Calculated properties

compound; symmetry; case; theory; remark; result; experimental value
YInN₂ (yttrium indium nitride); R3̄m, rhombohedral; -; PBE; -; electron effective mass 0.19 m_e; -
ordered Cd₀.₅Hg₀.₅S₀.₅Se₀.₅; P3m1, trigonal; -; PBE; -; "lattice constant a 4.312 Å; lattice constant c 7.055 Å; density 6.199 g/cm³; mean distance to the nearest neighbour 2.620 Å"; -
Ti4FeS8; C2/m; at 10 GPa; r2SCAN; -; density of states within about 0.4 eV of the Fermi level 0.391 states/eV per atom; -
AgInAsCl; I2₁2₁2₁, orthorhombic; -1.5% biaxial strain parallel to (001); PBEsol; -; longest distance from Cl to its first shell of neighbours 2.774 Å; -
VZr₄Ti₃Si₈ (vanadium zirconium titanium silicide); Pm, monoclinic; -; MACE-MPA-0 (machine-learned potential); -; lowest optical phonon at the zone centre (negative if imaginary) 108.0 cm⁻¹; -
half-Heusler ZrNiSn; -; -; LDA; -; volume 18.1 Å³/atom; volume = 18.91 Å³/atom (diffraction)
PtCoGeSi; P2₁/m, monoclinic; -; PBE; -; formation energy -0.51 eV/atom; -
SiGe; R3m; +1% biaxial strain in the (0001) plane; PBE; without LO-TO splitting; highest zone-center phonon 438 cm-1; Si0.5Ge0.5 (diamond-type random alloy, Fd-3m): highest zone-centre phonon = 490 cm⁻¹ (film, 300 K, Raman scattering)
AuVO₂ (gold vanadium oxide); R3̄m, rhombohedral; -; PW91; doubtful: it relaxed to a cell whose proportions differ from the given one's by over 8%; magnetic moment 0.27 μB/atom; -
RbKCa2F6; Fm-3m; -; HSE06@PBE; -; computed band gap 8.56 eV; -
MgS (magnesium sulfide); P6₃mc, hexagonal; -0.5% axial strain in the [11̄00] direction; PBE; -; "lattice constant a 4.020 Å; lattice constant c 19.67 Å; density 2.033 g/cm³; mean distance to the nearest neighbour 2.461 Å; shortest distance from S to its first shell of neighbours 2.459 Å; longest distance from S to its first shell of neighbours 2.469 Å"; unstrained MgS (NaCl type, Fm-3m): density = 2.66 g/cm³
intermetallic LiHfZr₂; Pmm2, orthorhombic; -1.5% axial strain in the [001] direction; MACE-MPA-0 (machine-learned potential); -; volume 21.4 Å³/atom; -
intermetallic RuNiPt₂; P4/mmm, tetragonal; -; PET-OMat-S (machine-learned potential); without LO-TO splitting; highest zone-center phonon 207 cm-1; -
intermetallic TiNb₂Mo₅; Cm, monoclinic; -; PBE; -; density of states within about 0.2 eV of the Fermi level 0.693 states/eV per atom; -
ordered CsNiCl₁.₅I₁.₅; Cm, monoclinic; non-spin-polarized; vdW-DF; -; volume 34.5 Å³/atom; -
KNiZn₃F₉ (potassium nickel zinc fluoride); P6̄c2, hexagonal; -; PBE+U; -; "lattice constant a 7.131 Å; lattice constant c 11.34 Å"; -
CoFe; R-3m; -; r2SCAN; -; magnetic moment 2.22 μB/atom; CoFe (CuZn type, Pm-3m): saturation moment per atom = 2.35 μB (0 K, ordered state)
Ge₃C; C2/m, monoclinic; -; GFN1-xTB (tight binding); without LO-TO splitting; highest zone-center phonon 966 cm-1; -
ordered CoGe₀.₂₅Si₀.₇₅; R3, rhombohedral; -1% biaxial strain parallel to (0001); MACE-MPA-0 (machine-learned potential); -; volume 11.0 Å³/atom; -
Al₂NP; P3m1, trigonal; -; r2SCAN; -; "elastic constant C44 58.87 GPa; Poisson's ratio (Hill average) 0.265; Vickers hardness (empirical estimate) 10.32 GPa; longitudinal speed of sound in a polycrystal 8.826 km/s; transverse speed of sound in a polycrystal 4.987 km/s; elastic Debye temperature 670.5 K"; -
Ba₃Ca₃GaBiO₂; P4̄m2, tetragonal; -; SevenNet-0 (machine-learned potential); -; volume 28.2 Å³/atom; -
ordered In₀.₅Ga₀.₅P₀.₅Sb₀.₅; Pm, monoclinic; -1.5% biaxial strain parallel to (001); PBE; -; "density of states within about 0.2 eV of the Fermi level 0.065 states/eV per atom; energy relative to the unstrained cell 4.121 meV/atom; mean in-plane stress, positive in tension -1.562 GPa"; -
LiF (lithium fluoride); -; under an applied pressure of 20 GPa; PBEsol; -; electron effective mass 1.05 m_e; -
TiVC2; R-3m; +3.38% shear strain between [1-100] and [0001]; PBE; -; "density of states within about 0.2 eV of the Fermi level 0.425 states/eV per atom; mean Fermi velocity 3.999 10⁵ m/s; energy relative to the unstrained cell 7.277 meV/atom; shear stress 7.358 GPa"; -